Simulation summary

C5H12N2S in P21/c (at 1 gigapascals) was studied in MS0 (remark: doubtful), where its electron band mass equals 3.64 m0.

Within GGA-PBEsol, In4Ga3P6Sb in R3m is found to have a bulk elastic modulus of 67 GPa.

5H-BaCrO3 (in the unit cell of BaVO3) was studied in GGA-PBEsol, where its density of states N(E) averaged over approximately EF ± 0.4 eV equals 0.478 states/eV per atom, its spin polarization P close to the Fermi level equals 82.12 % and its highest spin moment of any atom equals 1.803 Bohr magnetons.

RhMnNi2Se8 in C2/m (at 2 gigapascals) was studied in rVV10 (remark: not the ground state), where its average volume per atom equals 19.3 A^3/atom.

Within GGA-PBEsol, HfIrIn5 in P4/mmm is found to have a lowest optical phonon frequency at Γ (imaginary shown as negative) of 61.69 cm^-1.

C16H6F4N2O2 in P21/c (at 6 GPa) was studied in r2SCAN+D3(BJ)-ATM, where its average volume per atom equals 8.3 A^3/atom. When C16H6F4N2O2 (P21/c) at ambient pressure is measured, the volume is 10.29 Å³/atom (100 K, diffraction).

TaCu3 in Fm-3m was studied in GGA-PBEsol, where its formation energy per atom equals 0.10 eV per atom.

IrCoPb2 in P4/mmm was studied in GGA-PBEsol, where its magnetic moment per atom equals 0.40 μ_B/atom.

ScPt2Sn in Cmcm was studied in MACE-MPA-0 (machine-learned potential), where its average volume per atom equals 18.9 A^3/atom. Experimentally, ScPt2Sn (Fm-3m) has a volume of 17.28 Å³/atom (diffraction).

Rb2MgH4 in I4/mmm was studied in HSE06 hybrid DFT, where its computed energy band gap equals 4.36 eV.

Within GGA-PBEsol, Ag9Pd in P4/m is found to have an average volume per atom of 16.4 A^3/atom.

TiTcPtAl in F-43m was studied in PBEsol+DMFT, where its highest long-lived on-site d-electron moment in the paramagnetic (PM) phase equals 0.057 Bohr magnetons and its largest instantaneous d-shell magnetic moment equals 1.567 Bohr magnetons.

Y2Co4SiGe in Amm2 (spins alternating (010) planes) was studied in HSE06 hybrid DFT, where its computed energy band gap equals 0.00 eV.

Within GGA-PBEsol, Ba2UCuO6 in I4/m is found to have an average volume per atom of 14.5 A^3/atom.

Within r2SCAN+SOC, NbHfPt2Se8 in C2/m (in the unit cell of NbHfPt2S8) is found to have a density of states N(E) averaged over approximately EF ± 0.4 eV of 0.280 states/eV per atom.

Within DFT-LDA, HfNbCoGe2 in C2/m (+2% (001) biaxial strain) is found to have a computed energy band gap of 0.00 eV.